DFT results

Within DFT-r2SCAN, WGeSi (space group Cmcm, No. 63) ((010) biaxial strain, ε = -1%) is found to have a volume of 14 Å³ per atom.

Within DFT-PBEsol, As2O3 (space group P-3m1) is found to have a volume of 11 Å³ per atom. In the lab, As2O3 (P21/c) shows a volume of 15.30 Å³/atom (diffraction).

ordered Sn0.5Ge0.5Se (space group R-3m, No. 166) (+1.5% strain applied along the [1-100] axis) was studied in DFT-HSE06 (remark: doubtful: the step to a band edge, which was taken from another method's bands, may not hold here), where its computed band gap equals 0.0 eV.

Within PET-OMAD-S (machine-learned potential), NaCl-type LuN is found to have a bulk modulus of 154 GPa.